DFT results

When Cs4Te2Se3S (space group P21/m) is calculated with r2SCAN+rVV10, the net magnetization is 0.0 μB/atom.

We ran DFT-r2SCAN on BaTmCuFeO5 (space group P4mm) (remark: 4f moments left out) and found that its maximum on-site magnetic moment is 3.56 μ_B, its magnetic polarization J is 0.00 T and its magnetic energy difference ΔE = E_other − EFM (lowest-energy other order) is -310 meV per magnetic atom.

When rutile tin dioxide (space group P4_2/mnm) is calculated with DFT-r2SCAN, the high-frequency dielectric constant is 4.09. Measurements on it find an electronic permittivity of 3.9 (rutile).

We ran DFT-HSE06 on chalcopyrite cadmium germanium phosphide and found that its net magnetization is 0.0 μB/atom.

We ran DFT-r2SCAN on B2Re5Ru (space group Cm) and found that its ρ_calc is 17.86 g/cm3, its energy relative to competing phases is 6 meV atom⁻¹, its atomization energy per atom is 7.27 eV per atom and its total DOS at the Fermi energy is 0.42 per eV per atom.

When RbAlMo2O8 (space group P-3m1) is calculated with DFT-HSE06, the net magnetization is 0.0 μB/atom.

When AsKMn2Se (space group I4mm) (element: Mn) is calculated with r2SCAN+U (U by linear response), the r2SCAN bandgap with only the r2SCAN-derived Hubbard U is 1.87 eV.

When Pb3Sr2 (space group P4/mbm) is calculated with DFT-r2SCAN, the mean atomic volume is 35 Å³/atom. Experiment gives it a volume of 34.18 Å³/atom (293 K, diffraction).